DFT results

formula	symmetry	system	measured	method	remark	result
monoclinic CrZrN2	C2/m	spin spiral, turn angle 120°	-	HSE06 hybrid DFT	-	highest spin magnetic moment among all atomic sites 2.592 Bohr magnetons
RuAgF6	P-31c	at 20 GPa	-	B1WC	-	highest spin magnetic moment among all atomic sites 2.055 Bohr magnetons
SrVF6	R-3m	spins alternating (0001) planes	-	DFT (PBEsol)	-	highest spin magnetic moment among all atomic sites 0.919 Bohr magnetons; energy difference E − E_FM (reference initialized as FM) 14.93 meV per V atom
rhombohedral ZnMn2CrO6	R3	biaxially strained by +1.5% in the (0001) plane	-	SOGGA11	-	highest spin magnetic moment among all atomic sites 3.150 Bohr magnetons
cubic Mn2CoAl	F-43m	-	-	N12	doubtful	highest spin magnetic moment among all atomic sites 2.124 Bohr magnetons
TiRhCoSn	R3m	-	-	r2SCAN meta-GGA	-	highest spin magnetic moment among all atomic sites 1.607 Bohr magnetons
monoclinic LiCrS2	C2/m	pressure: 6 GPa	LiCrS2 (phase not stated) at ambient pressure: ordered moment = 2.26 μB (for Cr, 4.2 K)	DFT (PBEsol)	-	highest spin magnetic moment among all atomic sites 2.567 Bohr magnetons
trigonal K2PbMnV2O8	P-3m1	lattice parameters set to K2BaMnV2O8 values	-	r2SCAN meta-GGA	-	highest spin magnetic moment among all atomic sites 4.482 Bohr magnetons
tetragonal Rb3MnO4	I-42m	pressure: 2 GPa	-	PBEsol+U	-	highest spin magnetic moment among all atomic sites 1.844 Bohr magnetons
cubic thallium manganese fluoride (TlMnF3)	Pm-3m	-	ordered moment = 4.9 μB (for Mn, neutron powder diffraction)	B3PW91	-	highest spin magnetic moment among all atomic sites 4.604 Bohr magnetons
CmCl3	P63/m	+2.4% shear strain between [11-20] and [1-100]	-	HSE06 hybrid DFT	-	highest spin magnetic moment among all atomic sites 6.782 Bohr magnetons
La6Cr6P17	Fmm2	-	-	DFT (PBE)	-	highest spin magnetic moment among all atomic sites 2.930 Bohr magnetons
Sr2RuMnO6	I4/m	-	-	r2SCAN meta-GGA	not the ground state	highest spin magnetic moment among all atomic sites 2.792 Bohr magnetons
tetragonal Zn5CrNi2O8	P4/mmm	-	-	HSEsol	-	highest spin magnetic moment among all atomic sites 3.224 Bohr magnetons
Ba2CaRuSe6	I4/m	+1.2% biaxial strain in the (001) plane	-	HSE06 hybrid DFT	-	highest spin magnetic moment among all atomic sites 0.007 Bohr magnetons
tetragonal K2BaIrO4	I-4m2	biaxially strained by +1% in the (001) plane	-	optB88-vdW	-	highest spin magnetic moment among all atomic sites 1.518 Bohr magnetons
tetragonal LuFe2CoC	P4/mmm	lattice parameters set to ScFe2CoC values	-	HLE17	doubtful: the cells may be in different spin or electronic states, so their differences needn't come from the stated change	highest spin magnetic moment among all atomic sites 2.111 Bohr magnetons
monoclinic manganese(II) pyroarsenate (Mn2As2O7)	C2/m	magnetic ordering: ferromagnetic	-	M11	-	highest spin magnetic moment among all atomic sites 4.781 Bohr magnetons
tetragonal Ag5Co2S4Br	I4mm	lattice parameters set to Na5Co2S4Br values	-	DFT (PBEsol)	-	highest spin magnetic moment among all atomic sites 1.736 Bohr magnetons
rhombohedral barium hexafluoroiridate(IV) (BaIrF6)	R-3m	-	-	HSE06 hybrid DFT	-	highest spin magnetic moment among all atomic sites 0.768 Bohr magnetons
orthorhombic Cs2Rh2NiS4	Cmcm	-	-	HSE06 hybrid DFT	-	highest spin magnetic moment among all atomic sites 0.791 Bohr magnetons
MoZrTi2O8	P422	at 4.5 GPa	-	rMS-RPBEl	-	highest spin magnetic moment among all atomic sites 1.644 Bohr magnetons
Ni2SiO4	Fd-3m	+3% biaxial strain in the (001) plane, other dimensions held	unstrained Ni2SiO4 (Pnma): ordered moment = 2.03 μB (for Ni, 2 K, neutron powder diffraction)	HSE06 hybrid DFT	-	highest spin magnetic moment among all atomic sites 1.728 Bohr magnetons
cubic Zr2Mn6B	Fm-3m	moments aligned ↑↑↓	-	MVS	-	highest spin magnetic moment among all atomic sites 2.873 Bohr magnetons